Computed values

| formula | space group | functional | result | measured |
|---|---|---|---|---|
| trigonal HgSiPH | P3m1 | r2SCAN+rVV10 shifted to the HSE06 gap | theoretical energy difference ΔE (absorption onset minus band gap) 0.68 eV; lowest photon energy with direct absorption coefficient α_dir ≥ 10 μm⁻¹ 2.08 eV; direct absorption coefficient at 589 nm 15 per μm; ideal solar conversion efficiency of a 0.5 micron thick PV cell without phonon-assisted absorption 13.3 % | - |
| monoclinic LiBaPb2 | P21/m | r²SCAN | volume per atom 32.1 Å³ per atom | - |
| Rb3K2AgBr6 | C2/m | r2SCAN + spin-orbit coupling | r2SCAN gap with SOC 3.54 eV | - |
| BaCaGdSbO6 | C2/c | r²SCAN | Weiss temperature θ_W -0.77 K | - |
| orthorhombic LiMnPO4·H2O | Pna21 | r2SCAN+U | ΔE_f -2.07 eV atom⁻¹ | - |
| triclinic V3SeI7 | P1 | r2SCAN+U+rVV10 shifted to the HSE06 gap | RI at 589 nm (vibration direction 43° from a) 2.18; RI at 589 nm (vibration direction 42° from b) 2.49; refractive index at 589 nm at 49° to the c axis 2.56 | - |
| monoclinic Cd2Ge2AsP3 | C2 | r²SCAN | elastic tensor component C44 47.1 GPa; elastic tensor component C55 31.4 GPa; elastic tensor component C66 49.6 GPa; elastic tensor component C15 -15.5 GPa; elastic tensor component C25 1.7 GPa; elastic tensor component C35 9.5 GPa | - |
| cubic Sc12Fe6Sb | Im-3 | r²SCAN | shortest Fe–Fe distance 2.13 angstrom; d_NN(Sc–Fe) 2.52 angstrom; d_NN(Sc–Sb) 3.22 angstrom | - |
| MgCd3O4 | Pmmm | r²SCAN | d_NN(Mg–O) 2.19 angstrom; d_NN(Cd–O) 2.28 angstrom | - |
| orthorhombic MgB2C2 | Pnnm | HSE06 | theoretical bandgap 2.25 eV | - |
| tetragonal Y2MgZn | P4/mmm | r²SCAN | Y 4d contribution to N(E_F) in states per eV per Y atom 1.54; Zn 3d contribution to N(E_F) in states per eV per Zn atom 0.027 | - |
| orthorhombic Ag2SnSe3 | Cmc21 | HSE06 | theoretical bandgap 0.69 eV | Ag2SnSe3 (phase not stated): band gap 0.84 eV (77 K, photoelectric gap, photoconductivity) |
| monoclinic CoCl2·4H2O | P21/c | r2SCAN+U+rVV10 shifted to the HSE06 gap | n_∞ 1.63; ε_∞ 2.67; n(589 nm) 1.65; long-wavelength Δn 0.051; birefringence at a wavelength of 589 nm 0.055; Abbe coefficient 54 | - |
| MgCu6Al8 | R-3 | r²SCAN | ⟨V_Bader⟩(Mg) 5.6 Å^3; ⟨V_Bader⟩(Cu) 22.7 Å^3; ⟨V_Bader⟩(Al) 10.0 Å^3 | - |
| orthorhombic ZrTiSn | Pnma | r²SCAN | theoretical SOC-corrected band gap 0.00 eV | - |
| tetragonal Ba3LaMg4 | P4/mmm | r²SCAN | net spin moment 0.03 Bohr magnetons per atom | - |
| PbHBrF2 | P21/m | r²SCAN | ⟨q_Bader⟩(Pb) 1.46 e; ⟨q_Bader⟩(H) 0.75 e; ⟨q_Bader⟩(Br) -0.61 e; ⟨q_Bader⟩(F) -0.80 e | - |
| NiPtHfO6 | P42nm | r2SCAN+U | magnitude of C_Q(Hf) 1344 MHz; highest ν_NQR(Hf) 285 MHz | - |
| Ca3In2As4 | C2/c | r2SCAN+rVV10 | ⟨V_Bader⟩(Ca) 15.1 Å^3; ⟨V_Bader⟩(In) 21.7 Å^3; ⟨V_Bader⟩(As) 37.5 Å^3 | - |
| ZrInBi2 | P4/mmm | r2SCAN+rVV10 | Fermi-level density of states g(E_F) in the presence of SOC 0.43 per eV per atom | - |
| monoclinic Cu2SnTe2 | C2/c | r2SCAN+rVV10 | theoretical bandgap 0.22 eV | - |
| tetragonal Mg2Pt9In | P4/mmm | r²SCAN | ⟨V_Bader⟩(Mg) 4.9 Å^3; ⟨V_Bader⟩(Pt) 18.2 Å^3; ⟨V_Bader⟩(In) 12.7 Å^3 | - |
| C2H2Cu3I2N3 | P2/c | r2SCAN + spin-orbit coupling | valence-band spin-splitting energy 0.00 meV; valence-band spin-splitting constant 0.00 eV Å; conduction-band spin splitting Δ_c 0.00 meV; SOC-induced spin-splitting parameter α (conduction band) 0.00 eV Å | - |
| tetragonal CaHfSb | P4/nmm | r2SCAN+rVV10 | ⟨V_Bader⟩(Ca) 14.8 Å^3; ⟨V_Bader⟩(Hf) 21.3 Å^3; ⟨V_Bader⟩(Sb) 41.5 Å^3 | - |
| KCuF3 | P4/mbm | r2SCAN+U | volume per atom 13.3 Å³ per atom | KCuF3 (I4/mcm): volume 13.48 Å³/atom (diffraction) |
| Sr2Au4Zn2Ga | I4/mmm | r²SCAN | ⟨q_Bader⟩(Sr) 1.44 e; ⟨q_Bader⟩(Au) -0.91 e; ⟨q_Bader⟩(Zn) 0.20 e; ⟨q_Bader⟩(Ga) 0.35 e | - |
| tetragonal YAu2GaAl | P4/nmm | r²SCAN | shear modulus G 34.3 GPa; Young's modulus 93.5 GPa; Poisson's ratio (μ) 0.36; ρ 9.86 g/cm3; B 112 GPa; universal elastic anisotropy index 0.31 | - |
| monoclinic La6Si2SbTe3 | C2/m | r2SCAN+rVV10 | Fermi-level density of states g(E_F) in the presence of SOC 0.24 per eV per atom | - |
| hexagonal CoIr3 | P63/mmc | r²SCAN | lightness in the CIE L*a*b* color space 86; CIELAB red-green coordinate a* -1; CIELAB b* 3; C* (CIELAB color) 3 | - |
| SnGeTeSe | R3m | HSE06 | theoretical smallest valence-to-conduction band separation at the same k-point 1.20 eV; theoretical SOC-corrected band gap 0.00 eV | - |
| monoclinic Ca4PtGa | C2/c | r²SCAN | net spin moment 0.04 Bohr magnetons per atom | - |
| Sc3Hf5N8 | R-3m | r²SCAN | real relative permittivity (n² − k²) at 633 nm -8.8; imaginary permittivity ε″ at 633 nm 0.96 | - |